Computed values

Formula & Space group & Case & measured & Method & Remark & V/N [Å^3/atom] \\
\hline
MoP2 & P6/mmm & - & - & r2SCAN meta-GGA & - & 13.8 \\
B-type Sc2O3 & C2/m & - & Sc2O3 (Ia-3): volume 11.96 Å³/atom (diffraction) & rigid-ion Morse (force field) & - & 11.6 \\
Mo2ZrS3Te3 & P3m1 & - & - & rev-vdW-DF2 & - & 22.6 \\
RbMgCuTe₂ & I4̄m2 & +3% uniaxial strain along [110] & - & PET-OMAD-S (machine-learned potential) & - & 29.2 \\
Ti₃GaC & Pm3̄m & +3% biaxial strain in the (001) plane & - & PET-OMat-S (machine-learned potential) & - & 15.1 \\
YMnCuP₂ & I4̄m2 & - & - & MACE-MPA-0 (machine-learned potential) & not the ground state & 14.8 \\
Fe₃CoPdMn & P3m1 & - & - & PET-OMat-S (machine-learned potential) & - & 12.5 \\
ZnIrF₆ & P3̄1c & - & - & HISS & - & 12.7 \\
CrNi₂Al & Pm3̄m & - & - & r2SCAN meta-GGA & not the ground state & 12.1 \\
Sr2Zn4Ga3Sn & P-4m2 & -1.2% biaxial strain in the (110) plane & - & PET-OMat-S (machine-learned potential) & - & 21.7 \\
La₅Y₃Sb₈ & R3̄m & - & - & PET-OMAD-S+D3(BJ) (machine-learned potential) & - & 30.6 \\
MgPbZnSe₃ & P6₃mc & at 6 GPa & - & DFT-LDA & - & 25.0 \\